Calculated properties

Q: What does revPBE+D3 give for alpha-SrSiO3 (C2/c)?
A: The calculated band gap is 4.9 eV.

Q: What does OFR2 give for PbAg7P3S12 (P21/c)?
A: The calculated band gap is 1.7 eV.
Experimentally, PbAg7P3S12 (monoclinic) has a band gap of 2.09 eV.

Task: estimate the r2SCANh result for SbSeI (Pnma).
Answer: calculated band gap 2.2 eV
As measured, it has an optical gap of 1.66 eV (single crystal, 300 K, optical transmission).

Task: estimate the B3LYP result for SmPO4 (P21/c) (remark: 4f levels left out).
Answer: calculated band gap 7.8 eV

Q: What does G₀W₀@HSE06 give for rock-salt SnTe (with r2SCAN cell and atomic positions)?
A: The calculated band gap is 0.3 eV.
In experiments on it, the band gap is 0.18 eV (NaCl type, 300 K).

Q: What does PBE0 give for ZnErCsSe3 (Cmcm) (remark: 4f levels left out)?
A: The calculated band gap is 3.8 eV.
Experimentally, it has an optical gap of 2.56 eV (for the face normal to the 10.9 Å axis, at an unstated temperature, by optical absorption, on a single crystal).

Q: What does PBE+U give for spinel V2FeO4?
A: The calculated band gap is 1.4 eV.

Q: What does DFT (PBEsol) give for perovskite TiYO3?
A: The calculated band gap is 0.0 eV.
Measurements on TiYO3 (Pnma) find a band gap of 0.6 eV (single crystal, 4 K, absorption onset).

Q: What does HSEsol give for BIBO (BiB3O6)?
A: The calculated band gap is 5.3 eV.
When it is measured, the band gap is 4.55 eV (single crystal).

Q: What does G₀W₀@HSE06 with spin-orbit coupling give for normal spinel Fe2ZnO4 (using the r2SCAN+U-optimized structure)?
A: The calculated band gap is 3.7 eV.
Experiment gives Fe2ZnO4 (Fd-3m) a band gap of 1.92 eV (spinel).

Q: What does HSE06+D3 give for TlGaTe2 (I4/mcm)?
A: The calculated band gap is 0.6 eV.
Experiment gives it a band gap of 0.84 eV (thermal gap from electrical transport).

Q: What does GLLB-SC give for Y3Ga5O12 (Ia-3d) (on the r2SCAN structure)?
A: The calculated band gap is 6.3 eV.
In the lab, Y3Ga5O12 (Ia-3d) shows a band gap of 6.6 eV (garnet, 298 K).

Q: What does mBJ give for Tl2Te3 (Cc) (r2SCAN+rVV10 optimized structure)?
A: The calculated band gap is 0.6 eV.
In experiments on Tl2Te3 (C2/c), the band gap is 0.68 eV.

Task: estimate the r2SCAN+D3 result for MgB4 (Pnma).
Answer: calculated band gap 0.5 eV

Q: What does PBE0 give for Ba3GeS5 (Pnma) (on the r2SCAN+rVV10 structure)?
A: The calculated band gap is 3.9 eV.
In experiments on it, the band gap is 3.0 eV (orthorhombic, single crystal).

Q: What does B3LYP give for Ga3CuK2Se6 (C2/c) (r2SCAN+rVV10 optimized structure)?
A: The calculated band gap is 2.7 eV.